When RbY$_{2}$AgS$_{4}$ [#187] is calculated with LDA, the formation energy is -1.73 eV/atom. When MgTiN$_{2}$ [#166] (under an applied pressure of 3 GPa) is calculated with PET-OMAD-S+D3(BJ) (machine-learned potential), the volume is 9.3 Å³/atom. We ran rSCAN on YAl$_{2}$CNO [#166] and found that its hole mass (harmonic mean over directions) is 0.453 m_e. When ZnGePAs [#9] is calculated with PBEsol, the bulk modulus is 76 GPa. When Li$_{3}$Y$_{6}$Al$_{2}$In [#71] is calculated with vdW-DF2 (remark: doubtful: it includes the strain energy of another functional's geometry), the formation energy is -0.25 eV/atom. When FrK$_{2}$I$_{2}$Br [#8] is calculated with PBEsol, the theoretical band gap is 3.62 eV. We ran MS1 on AuIn$_{2}$ [#225] (-0.8% axial strain in the [111] direction) and found that its volume is 23.3 Å³/atom. Measurements on unstrained AuIn2 (Fm-3m) find a volume of 22.91 Å³/atom (diffraction). When BaZnGe [#63] is calculated with HISS, the volume is 27.7 Å³/atom. Experimentally, BaZnGe (P63/mmc) has a volume of 27.68 Å³/atom (diffraction). When Cu$_{2}$ZnGeTe$_{3}$S [#8] (+3.6% axial strain in the [010] direction) is calculated with PET-OMAD-S (machine-learned potential), the lowest optical phonon at the zone centre (negative if imaginary) is 55.80 cm⁻¹. When Sb$_{4}$S$_{5}$ [#4] (under an applied pressure of 3 GPa) is calculated with r2SCAN+D3(BJ), the lowest optical phonon at the zone centre (negative if imaginary) is 31.85 cm⁻¹. When BaSrZnAl [#160] is calculated with r2SCAN+D3(BJ) (remark: doubtful: it includes the strain energy of another functional's geometry), the formation energy is -0.18 eV/atom. When Sc5FeSe6 [P-31m] is calculated with PET-OMat-S (machine-learned potential) (remark: not the ground state), the shear modulus (Hill average) is 36.25 GPa, the Young's modulus (Hill average) is 93.42 GPa, the elastic constant C11 is 101.9 GPa, the elastic constant C12 is 41.48 GPa, the elastic constant C13 is 66.15 GPa and the elastic constant C33 is 132.2 GPa. We ran PBEsol on Lu$_{2}$NSeF [#12] and found that its hole mass (harmonic mean over directions) is 0.550 m_e, its shear modulus (Hill average) is 42.54 GPa, its Young's modulus (Hill average) is 108.7 GPa, its highest zone-centre vibration of the computed cell is 628.7 cm⁻¹, its Poisson's ratio (Hill average) is 0.277 and its longitudinal speed of sound in a polycrystal is 3.912 km/s. We ran LDA on Ti2PdN [R3m] and found that its density of states within about 0.2 eV of the Fermi level is 0.790 states/eV per atom and its mean Fermi velocity is 2.399 10⁵ m/s. We ran PBEsol on KBaSF [#129] and found that its bulk modulus is 36 GPa. When Cs$_{2}$HfCl$_{4}$Br$_{2}$ [#12] is calculated with PBEsol, the bulk modulus is 12 GPa.